First-principles data

| Crystal | Space group | Case | Functional | Remark | Result | experiment |
|---|---|---|---|---|---|---|
| AuIn | Pnma | (210) surface plane | RPBE | - | vacuum work function 4.21 eV | - |
| CaNb2O6 | P21/c | - | a search for surface states (r2SCAN) | - | computed surface electronic gap from a semilocal exchange-correlation functional 3.23 eV | - |
| AuInZr | F-43m | (111) surface plane | r2SCAN | may be polar | E_surf 1.47 J/m² | - |
| BiO6Sm3 | R-3 | - | r2SCAN | - | formation energy -3.07 eV per atom | - |
| CaCuPt | Pnma | - | r2SCAN+rVV10 | - | formation energy -0.57 eV per atom | - |
| Ba4In2Se5Te2 | P4/mbm | (100) surface plane | r2SCAN+rVV10 | - | IP 4.98 eV | - |
| LaMnAl11 | C2/m | (001) surface | r2SCAN | - | r2SCAN molecular adsorption energy of NH3 -0.91 eV | - |
| Ni24O72Sr23Zn | Cm | no spin | r2SCAN+U | - | formation energy -1.82 eV per atom | - |
| ordered Fe3Sn0.5Ge0.5 | P4/mmm | - | r2SCAN | - | computed bandgap 0.00 eV | - |
| CsCl-type AuMg | - | - | r2SCAN | - | net magnetic moment μ 0.00 μB/atom | - |
| Ba2Fe6O11 | Pnnm | - | r2SCAN | - | V/N 13.9 A^3/atom | volume = 13.97 Å³/atom (diffraction) |
| B2O6Pb3 | P-1 | - | r2SCAN+rVV10 | - | density 7.78 g cm⁻³; ΔE vs. competing phases 37 meV atom⁻¹; cohesive energy of the solid 5.41 eV per atom | - |